Calculations on PtTiZr2S8 (space group No. 10) (+1.2% uniaxial deformation along [010]) with SevenNet-l3i5+D3(BJ) (machine-learned potential) yield a volume of 19.7 Å3/atom.

Calculations on SnHf3Se8 (space group No. 166) with rev-vdW-DF2 yield a volume of 25.9 Å3/atom.

Calculations on InCuTe2 (space group No. 31) (-3% (001) biaxial strain) with HISS yield a volume of 29.5 Å3/atom. In the lab, unstrained InCuTe2 (I-42d) shows a volume of 29.33 Å³/atom (diffraction).

With GGA-PBEsol, we obtain for SnNi4Pt3 (space group No. 12) a volume of 13.2 Å3/atom.

With rev-vdW-DF2, we obtain for VNO2F6 (space group Cmmm) a volume of 12.5 Å3/atom.

With LDA, we obtain for AuMgSb (space group No. 216) (+2% (001) biaxial strain) a volume of 22.0 Å3/atom.

Calculations on Cu2Te (space group No. 14) with r2SCAN+D3(BJ) yield a volume of 17.2 Å3/atom.

Calculations on V6RuCo (space group Pm-3) (+0.5% uniaxial strain along [001]) with r²SCAN yield a volume of 12.9 Å3/atom.

Calculations on GaInNb6 (space group No. 200) (+2.4% uniaxial deformation along [111]) with GGA-PBEsol yield a volume of 17.6 Å3/atom.

Calculations on IrPtGe2Si2 (space group R-3m) with GGA-PBEsol yield a volume of 16.5 Å3/atom.

Calculations on CsGaO2 (space group Fd-3m) with MACE-MPA-0 (machine-learned potential) yield a volume of 19.5 Å3/atom.

Calculations on Pb2ZrO4 (space group I4/mmm) (at 12 GPa) with HSE yield a volume of 14.5 Å3/atom.